DFT results

At the PET-OMAD-S (machine-learned potential) level, SnCdBa (P6_3/mmc, no. 194) shows a ΔH_f of -0.56 eV per atom.
At the GGA-PBEsol level, ordered Zr0.5Ti0.5GeSi (C2, no. 5) shows a bulk elastic modulus of 134 GPa.
At the GGA-PBEsol level, Ag2SrSiSe4 (I-42m, no. 121) shows an average volume per atom of 24.2 Å³ per atom.
According to DFT-LDA, ordered Hf0.5Ti0.5N (Pmma, no. 51) has a DOS within ~0.2 eV of E_F of 0.338 states/eV per atom.
At the r²SCAN level, Nb2Rh2In (I4/mmm) shows an average volume per atom of 16.9 Å³ per atom.
At the DFT-LDA level, AlIn2PSb2 (Cm, no. 8) shows a calculated band gap E_g of 0.28 eV.
At the MS1 level, AlAgSe2 (Pmn2_1, no. 31) shows an average volume per atom of 25.0 Å³ per atom. When AlAgSe2 (I-42d) is measured, the volume is 23.83 Å³/atom (diffraction).
At the HSE level, ScAsO4 (I4_1/a, no. 88) shows a calculated band gap E_g of 5.67 eV.